We ran r²SCAN on ScNbIn2 [P4/mmm] and found that its cell volume per atom is 20.5 Å³ per atom.
When orthorhombic Mn3Ni8Cu2Ga3 intermetallic [Pmmm, orthorhombic] is calculated with r²SCAN, the cell volume per atom is 11.7 Å³ per atom.
We ran r²SCAN on cubic quadruple perovskite PbMn7O12 and found that its cell volume per atom is 10.2 Å³ per atom.
When hexagonal zirconium rhodium antimonide (Zr6RhSb2) [P-62m, hexagonal] is calculated with r²SCAN, the cell volume per atom is 21.8 Å³ per atom.
We ran r²SCAN on trigonal IrSn4 intermetallic [P3_121, trigonal] and found that its cell volume per atom is 23.3 Å³ per atom. In the lab, IrSn4 (I41/acd) shows a volume of 22.66 Å³/atom (diffraction).
We ran r²SCAN on tetragonal sodium osmium oxide (Na3Os2O7) [I4/mmm, tetragonal] and found that its cell volume per atom is 12.0 Å³ per atom.
We ran r²SCAN on hexagonal vanadium nickel germanide (V2Ni3Ge) [P6_3/mmc, hexagonal] and found that its cell volume per atom is 12.1 Å³ per atom.
When tetragonal lutetium molybdenum oxide (Lu2MoO6) [I-42m, tetragonal] is calculated with r²SCAN, the cell volume per atom is 13.6 Å³ per atom.
We ran r²SCAN+rVV10 on trigonal rubidium perchlorate [P-3m1, trigonal] and found that its cell volume per atom is 19.9 Å³ per atom. In experiments on RbClO4 (Pnma), the volume is 16.82 Å³/atom (diffraction).
We ran r²SCAN on CaCO3 [R32] and found that its cell volume per atom is 12.4 Å³ per atom. Experimentally, CaCO3 (R-3c) has a volume of 12.22 Å³/atom (diffraction).
We ran GGA-PBE on cubic indium zirconium chloride (In2ZrCl6) [Fm-3m, cubic] and found that its cell volume per atom is 29.9 Å³ per atom.
When AlB2-type yttrium diboride [P6/mmm, hexagonal] is calculated with GGA-PBE, the cell volume per atom is 12.1 Å³ per atom. When it is measured, the volume is 11.98 Å³/atom (diffraction).
When trigonal GeICl [P3m1, trigonal] is calculated with r²SCAN+D4, the cell volume per atom is 30.7 Å³ per atom.
When rhombohedral cobalt manganese sulfide (CoMnS2) [R3m, rhombohedral] is calculated with r²SCAN, the cell volume per atom is 19.5 Å³ per atom.
We ran r²SCAN on Ca2B2O5 [P-1] and found that its cell volume per atom is 12.2 Å³ per atom. Experimentally, Ca2B2O5 (P21/c) has a volume of 11.98 Å³/atom (diffraction).
We ran GGA-PBE on Ho9Tl7 [I-42m] and found that its cell volume per atom is 28.2 Å³ per atom.